Calculated properties

* O3-NaScO2 (R-3m): r2SCAN+rVV10 cell volume per atom 11.5 Å³/atom; vs expt.: volume = 11.77 Å³/atom (diffraction)
* Mg3Te2Se (Cc): r2SCAN+rVV10 cell volume per atom 30.7 Å³/atom
* BaCu₄VO(PO₄)₄ (P42₁2, no. 90): r2SCAN+U+rVV10 cell volume per atom 12.0 Å³/atom; vs expt.: volume = 12.12 Å³/atom (diffraction)
* CrAl₃ (I4/mmm, no. 139), no spin: r2SCAN cell volume per atom 13.9 Å³/atom
* SnTe₅ (P2/m, no. 10): r2SCAN+rVV10 cell volume per atom 32.2 Å³/atom
* Co2Sn13 (P-1): r2SCAN cell volume per atom 25.9 Å³/atom
* Ni3Pd7 (C2/m): r2SCAN cell volume per atom 13.9 Å³/atom
* LiBeAsO₄ (I4̄, no. 82): r2SCAN cell volume per atom 10.6 Å³/atom
* D8m V₅Si₃: r2SCAN cell volume per atom 12.8 Å³/atom; vs expt.: volume = 13.21 Å³/atom (diffraction)
* Sr₂Mg₃H₁₀ (C2/m, no. 12): r2SCAN cell volume per atom 11.4 Å³/atom
* Rb4OBr2 (I4/mmm): r2SCAN+rVV10 cell volume per atom 35.4 Å³/atom; vs expt.: volume = 36.52 Å³/atom (diffraction)
* LiIrF₅ (C2/c, no. 15): r2SCAN cell volume per atom 12.9 Å³/atom
* VCrGeC (P-3m1): PBEsol cell volume per atom 11.2 Å³/atom
* MnFe₅Co₆ (Immm, no. 71): r2SCAN cell volume per atom 11.5 Å³/atom
* La₃SbI₃ (I4₁32, no. 214): r2SCAN+rVV10 cell volume per atom 38.0 Å³/atom; vs expt.: volume = 37.27 Å³/atom (diffraction)
* HgPdSeO₆ (P3̄1c, no. 163): r2SCAN+rVV10 cell volume per atom 11.8 Å³/atom
* Na2Se2 (P63/mmc): HSE06 cell volume per atom 25.7 Å³/atom
* Mg2Cd2Te3Se (Cm): r2SCAN+rVV10 cell volume per atom 32.1 Å³/atom
* Ti₃TlC₂ (P6₃/mmc, no. 194): r2SCAN cell volume per atom 13.5 Å³/atom
* LiAuS (Fddd): r2SCAN cell volume per atom 19.1 Å³/atom; vs expt.: volume = 18.69 Å³/atom (153 K, diffraction)
* ordered PbZr₀.₅Ti₀.₅O₃ (I4mm, no. 107): r2SCAN cell volume per atom 13.6 Å³/atom
* BaAl₂Te₂Se₂ (Cccm, no. 66): r2SCAN cell volume per atom 33.0 Å³/atom
* SrBi₂Mo₄O₁₆ (C2/c, no. 15): r2SCAN+rVV10 cell volume per atom 13.6 Å³/atom
* CaCuO2 (Cmmm): r2SCAN+U cell volume per atom 11.8 Å³/atom
* CaPd₃Si₂ (C2/m, no. 12): r2SCAN cell volume per atom 16.8 Å³/atom
* CaCr3O(PO4)3 (P21/m): HSE06 cell volume per atom 11.7 Å³/atom
* spinel MnFe₂O₄: r2SCAN+U cell volume per atom 11.1 Å³/atom; vs expt.: volume = 10.96 Å³/atom (diffraction)
* hafnon (HfSiO₄): HSE06 cell volume per atom 10.8 Å³/atom; vs expt.: volume = 10.73 Å³/atom (diffraction)
* Sr₃Y₄O₉ (R32, no. 155): r2SCAN+rVV10 cell volume per atom 16.0 Å³/atom
* Ni3O4 (Cmmm): r2SCAN+U cell volume per atom 9.9 Å³/atom
* Zr₂MoO₆ (C2/m, no. 12): r2SCAN cell volume per atom 11.3 Å³/atom
* Sr₄Pd₃P (Pmm2, no. 25): r2SCAN cell volume per atom 27.4 Å³/atom